DFT results

rhombohedral Cd3HgTe4 (R3m) by GGA-PBEsol => V/N 34.2 A^3/atom
orthorhombic MgSi2O5 (Cmcm) by N12 => V/N 9.2 A^3/atom
CuScBiCrO6 (Cm) by HSE => V/N 11.4 A^3/atom
InGa3Sb4 (R3m) by GGA-PBEsol => V/N 30.0 A^3/atom
tetragonal RbClF (I4/mmm) by GGA-PBEsol => V/N 24.3 A^3/atom
tetragonal TiIn3 (I4/mmm) by HSE => V/N 20.9 A^3/atom
tetragonal MoPtNi2 (I4/mmm) by TM => V/N 12.8 A^3/atom
trigonal ZrMoC (P31m) by r²SCAN => V/N 14.4 A^3/atom
orthorhombic SrNiAuZn2 (Cmcm) by BLYP => V/N 20.8 A^3/atom
trigonal HfW3Se7Te (P3m1) by HSE06+D3(BJ) => V/N 20.5 A^3/atom
NbOsP (F-43m) by GAM => V/N 16.3 A^3/atom
tetragonal TaP (I41md), (001) biaxial strain, ε = -0.8% by LDA => V/N 15.2 A^3/atom
tetragonal LiO (P42/mnm), under an applied pressure of 20 GPa by LDA => V/N 6.8 A^3/atom [experimental value: LiO (P63/mmc) at ambient pressure: volume = 8.47 Å³/atom (diffraction)]
trigonal Cd7HgTe8 (P3m1) by r²SCAN => V/N 35.3 A^3/atom
tetragonal In2SnS (I-42d), (001) biaxial strain, ε = -0.75% by GGA-PBEsol => V/N 30.3 A^3/atom
CuPS3 (P42/mnm) by PET-MAD-S 1.6 (machine-learned potential) => V/N 21.1 A^3/atom
orthorhombic BaAl2Se2Te2 (Cccm), under uniaxial strain of -2% in the [100] direction by PET-OMAD-S (machine-learned potential) => V/N 31.2 A^3/atom
Sr2Zn3O5 (Immm) by HISS => V/N 12.8 A^3/atom
Hf2CN4 (P-3m1) by PET-MAD-S 1.6 (machine-learned potential) => V/N 12.3 A^3/atom
B1 MgSe by LDA => V/N 19.6 A^3/atom
orthorhombic MnPdPt2O6 (Cmmm) by r2SCAN+rVV10 (remark: not the ground state) => V/N 11.2 A^3/atom
tetragonal ScZrTaO6 (P42nm), (001) biaxial strain, ε = -1.2% by r2SCAN+rVV10 => V/N 11.9 A^3/atom
tetragonal Li2MgPbSe4 (I-4) by HSE => V/N 26.5 A^3/atom
trigonal In3AlSb4 (P3m1) by LDA => V/N 32.4 A^3/atom
tetragonal Pt6InAl (P4/mmm) by HISS+SOC => V/N 15.1 A^3/atom
Hf3S2Se3Te (P3m1), -0.8% biaxial strain in the (0001) plane by HSE06+D3(BJ) => V/N 23.3 A^3/atom
RbZnGaBr6 (P312) by HSE => V/N 33.9 A^3/atom
orthorhombic NaLi2Sb (Amm2) by CAM-B3LYP => V/N 29.7 A^3/atom
SrRhGa3 (I4mm) by SCAN => V/N 20.1 A^3/atom
tetragonal Ag3Pt (I4/mmm) by HSE => V/N 16.9 A^3/atom
rhombohedral Ni2Ag3 (R-3m) by r²SCAN => V/N 14.7 A^3/atom
triclinic Zn3CdBi2P2N8 (P1) by r²SCAN => V/N 12.8 A^3/atom